Calculated properties

We ran PBEsol on SnSi<sub>5</sub> [I-4m2, no. 119] and found that its volume is 22.1 Å³/atom. We ran r2SCAN on chalcopyrite silver indium ditelluride and found that its volume is 34.1 Å³/atom. Experiment gives it a volume of 33.02 Å³/atom (diffraction). We ran rVV10 on Ge<sub>2</sub>Sb<sub>2</sub>S<sub>2</sub>Te<sub>3</sub> [R3m, no. 160] and found that its shear modulus (Hill average) is 15.30 GPa, its Young's modulus (Hill average) is 39.92 GPa, its elastic constant C11 is 66.23 GPa, its elastic constant C12 is 31.51 GPa and its elastic constant C13 is 22.12 GPa. We ran PET-OMAD-S (machine-learned potential) on IrRhPt<sub>10</sub> [C2/m, no. 12] and found that its transverse speed of sound in a polycrystal is 1.893 km/s and its elastic Debye temperature is 259.1 K. When In<sub>4</sub>GeS<sub>3</sub> [I4/mmm, no. 139] (+2% [100] uniaxial strain) is calculated with PBEsol, the lowest optical phonon at the zone centre (negative if imaginary) is 38.35 cm⁻¹. When Pt<sub>8</sub>Co<sub>2</sub>ZnHg [I4/mmm, no. 139] is calculated with PBEsol, the bulk modulus is 241 GPa. We ran rigid-ion Morse (force field) on Sr2GeO4 [I4/mmm] (+0.5% biaxial strain in the (001) plane) and found that its energy relative to the unstrained cell is 0.411 meV/atom and its mean in-plane stress, positive in tension is 0.974 GPa. When 3R-molybdenum(IV) selenide is calculated with r2SCAN+rVV10, the lowest optical phonon at the zone centre (negative if imaginary) is 170.2 cm⁻¹, the mean lattice thermal conductivity at 300 K is 34.78 W/(m K), the lattice thermal conductivity across the c axis at 300 K is 50.84 W/(m K) and the mean lattice thermal conductivity at 300 K with a single isotope of each element is 38.05 W/(m K). When MoSe2 (P63/mmc) is measured, the thermal conductivity is 2.5 W/(m K) (along c, 295 K, time-domain thermoreflectance) and the thermal conductivity is 30 W/(m K) (in the basal plane, 295 K, frequency-domain magneto-optical Kerr effect). We ran AM05+SOC on D03 Fe3Ga [Fm-3m] (remark: doubtful) and found that its net moment is 1.48 μB/atom. When Hf<sub>2</sub>Ta<sub>2</sub>CN<sub>3</sub> [Pmmm, no. 47] is calculated with PET-MAD-S 1.6 (machine-learned potential), the volume is 11.4 Å³/atom. We ran RPA@r2SCAN on zinc blende Si<sub>0.5</sub>Ge<sub>0.5</sub> and found that its energy of formation is 0.00 eV/atom. We ran PBEsol on Nb<sub>2</sub>W<sub>3</sub>C<sub>2</sub>N<sub>3</sub> [P-6m2, no. 187] and found that its elastic constant C33 is 808.8 GPa, its elastic constant C44 is 203.1 GPa, its Poisson's ratio (Hill average) is 0.251, its longitudinal speed of sound in a polycrystal is 7.184 km/s, its transverse speed of sound in a polycrystal is 4.143 km/s and its elastic Debye temperature is 626.5 K. We ran PBEsol on Mg<sub>2</sub>NBr [R-3m, no. 166] and found that its bulk modulus is 82 GPa. We ran PBEsol+D3(BJ) on CsRb<sub>3</sub>TeSe [I2<sub>1</sub>2<sub>1</sub>2<sub>1</sub>, no. 24] and found that its mean electron mass is 0.30 m_e. We ran SevenNet-0 (machine-learned potential) on distrontium copper trioxide [Immm, no. 71] (biaxially strained by +2.4% in the (001) plane) (remark: without LO-TO splitting) and found that its top optical phonon is 480 cm-1. When BaLuTe2 [P4/mmm] is calculated with MACE-MPA-0 (machine-learned potential), the elastic constant C44 is 11.09 GPa and the Poisson's ratio (Hill average) is 0.292. When CrB-type zirconium monosilicide (biaxially strained by +1% in the (010) plane) is calculated with MACE-MPA-0 (machine-learned potential) (remark: without LO-TO splitting), the top optical phonon is 333 cm-1. We ran HSE06 on CdSn<sub>2</sub>Se<sub>2</sub>Te [P3m1, no. 156] (biaxially strained by -3% in the (0001) plane) and found that its volume is 27.1 Å³/atom. When Ti4N2AsSb [P-6m2] is calculated with LDA, the volume is 13.0 Å³/atom. We ran PBEsol on ZrCu<sub>2</sub>Ga [Fm-3m, no. 225] (-2.25% [111] uniaxial strain) and found that its density of states within about 0.2 eV of the Fermi level is 0.298 states/eV per atom, its mean Fermi velocity is 7.383 10⁵ m/s, its energy relative to the unstrained cell is 4.196 meV/atom and its uniaxial stress, positive in tension is -4.470 GPa. When NaYRuH6 [F-43m] (-2.4% biaxial strain in the (111) plane, other dimensions held) is calculated with r2SCAN, the static permittivity is 10.9. When ordered ZnS<sub>0.5</sub>Te<sub>0.5</sub> [P3m1, no. 156] (+2.4% (11-20) biaxial strain, out-of-plane dimension fixed) is calculated with PBEsol, the lowest optical phonon at the zone centre (negative if imaginary) is 29.25 cm⁻¹. When ScBr2I [C2/m] (at 2 GPa) is calculated with rVV10, the volume is 30.2 Å³/atom. When Cd<sub>2</sub>HgZnS<sub>3</sub>Se [Pm, no. 6] is calculated with r2SCAN, the energy of formation is -0.68 eV/atom.